Crystal; Space group; Case; Functional; Remark; Result; measured
trigonal Pt2S5SeTi; P3m1; As(Se) center, 1 in every 4 substituted; r2SCAN+D3(BJ); -; computed E_LUMO − E_HOMO 0.000 eV; -
tetragonal BaGa2IrPt (100); P4/nmm; film 10.9 angstroms in thickness; HSE06; -; D(E) averaged from about 0.2 eV below to about 0.2 eV above EF 0.364 states/eV per atom; -
KBiSeTe; R3m; (11-20) surface, 6.6 Å film; HSE06; -; conduction band minimum below the vacuum level 3.19 eV; -
orthorhombic K2O4PTl (100); Imm2; film 14.2 angstroms in thickness; PBEsol; -; ionisation energy 5.15 eV; -
orthorhombic CaP2SrZn (010); Cmc2_1; film 8.0 angstroms in thickness; LDA; -; conduction band minimum below the vacuum level 2.22 eV; -
cubic Fe; Fm-3m; -; EAM (force field); -; volume per atom 12.2 Å³ per atom; Fe (Im-3m): volume 11.78 Å³/atom (diffraction)
cubic CaIrP; P2_13; Au(Ir) center, 1 in every 8 substituted; r2SCAN; -; D(E) averaged from about 0.4 eV below to about 0.4 eV above EF 0.285 states/eV per atom; -
tetragonal AgCa5Pd4 (110); P4/mmm; film 7.4 angstroms in thickness; r2SCAN; -; surface energy per unit area 0.79 J/m2; -
monoclinic ordered Hf0.25Zr0.5Ti0.25SO; C2; -; SCAN; -; mh* (harmonic average over directions) 0.352 m_0; -
triclinic BiNbO4; P-1; Ce(Nb) center (site 2 of 2), 1 in every 4 substituted; r2SCAN; -; "total magnetic moment per cell 0.999 μ_B; highest spin magnetic moment among all atomic sites 0.167 μ_B"; -
orthorhombic CRb (010); Pnma; film 4.7 angstroms in thickness; HISS+SOC; -; ionisation energy 3.97 eV; -
tetragonal ordered Mg0.4Zn0.6S0.8Se0.2 (100); I-4m2; film 7.8 angstroms in thickness; PBEsol; -; conduction band minimum below the vacuum level 3.61 eV; -
InGeTe; R-3m; sheet, 1 layer; rVV10; doubtful; work function φ 5.22 eV; -
Ba3ScTi2O9; P-3m1; -; r2SCAN+D3(BJ)-ATM; -; "D(E) averaged from about 0.4 eV below to about 0.4 eV above EF 0.444 states/eV per atom; DOS spin polarization near EF -44.09 %; highest spin magnetic moment among all atomic sites 0.193 μ_B"; -
hexagonal Al5Ba5Sn; P-6m2; Cd(Sn) center, 1 in every 4 substituted; WC; -; D(E) averaged from about 0.4 eV below to about 0.4 eV above EF 0.518 states/eV per atom; -
tetragonal ordered MgHf0.5Zr0.5RhGa; P-4m2; -; rSCAN; doubtful: it includes the strain energy of another functional's geometry; mixing energy relative to MgHfRhGa and MgZrRhGa in the F-43m structure -0.581 meV/atom; -